{"formula": "Mg2SiO4", "sg": "I-42d", "experiment": "Mg2SiO4 (Fd-3m): highest zone-centre phonon 834 cm⁻¹ (Raman)", "xc": "r2SCAN", "remark": "without LO-TO splitting", "highest optical phonon frequency at Γ [1/cm]": 948}
{"formula": "SrYAgS3", "sg": "C2/m", "case": "conduction electrons", "xc": "HSE06 + SOC", "maximum power factor divided by relaxation time at 300 K [×10¹⁰ W/(m K² s)]": 3.2, "maximum power factor divided by relaxation time at 600 K [×10¹⁰ W/(m K² s)]": 9.0, "maximum power factor divided by relaxation time at 900 K [×10¹⁰ W/(m K² s)]": 16}
{"formula": "Cs2Ba2(CO3)3", "sg": "I2_13", "xc": "r2SCAN", "most intense Raman peak [1/cm]": 1071, "area % of the strongest Raman peak": 16, "Raman efficiency (strongest line) [×10⁻⁹ per cm per sr]": 26, "Raman scattering efficiency dS/dΩ summed over all modes [×10⁻⁹ per cm per sr]": 170, "mean ε∞": 2.65}
{"formula": "MgV(CO3)2", "sg": "R-3", "case": "at 300 K", "xc": "r2SCAN+U", "frequency ω at which the normalized cumulative κL of 100 nm grains reaches 50% [1/cm]": 150, "frequency ω at which the normalized cumulative κL of 100 nm grains reaches 90% [1/cm]": 271}